1. CaPa2MoO8 [Cmmm]: r2SCAN with spin–orbit coupling spin part of the magnetisation 0.14 T
2. V3Co20B6 [Fm-3m]: r2SCAN with spin–orbit coupling spin part of the magnetisation 0.90 T
3. Fe3Ga2 [R-3m]: r2SCAN with spin–orbit coupling spin part of the magnetisation 1.12 T
4. manganese monogermanide (MnGe) [P63/mmc]: r2SCAN with spin–orbit coupling spin part of the magnetisation 1.09 T; vs experiment: MnGe (cubic B20 (FeSi type), P213): saturation moment per atom 1 μB (ceramic, high-field magnetisation)
5. ScNi3 [Pm-3m]: r2SCAN with spin–orbit coupling spin part of the magnetisation 0.15 T
6. ZrCrFe [Amm2]: r2SCAN with spin–orbit coupling spin part of the magnetisation 0.23 T
7. Mn3Ni [Fm-3m]: r2SCAN with spin–orbit coupling spin part of the magnetisation 1.02 T
8. CrFe4 [Fmmm]: r2SCAN with spin–orbit coupling spin part of the magnetisation 1.90 T
9. HfCo4Ga [F-43m]: r2SCAN with spin–orbit coupling spin part of the magnetisation 0.92 T
10. gamma′-TiCo3: r2SCAN with spin–orbit coupling spin part of the magnetisation 0.72 T
11. Ti3Mn2Ru [P4/mmm]: r2SCAN with spin–orbit coupling spin part of the magnetisation 0.23 T
12. TaCo4Ir [F-43m]: r2SCAN with spin–orbit coupling spin part of the magnetisation 1.18 T
13. Mn2CoZn [P4mm]: r2SCAN with spin–orbit coupling spin part of the magnetisation 0.22 T
14. CrCoRuGe [F-43m]: r2SCAN with spin–orbit coupling spin part of the magnetisation 0.70 T
15. Ti2Co6C [Fm-3m]: r2SCAN with spin–orbit coupling spin part of the magnetisation 0.25 T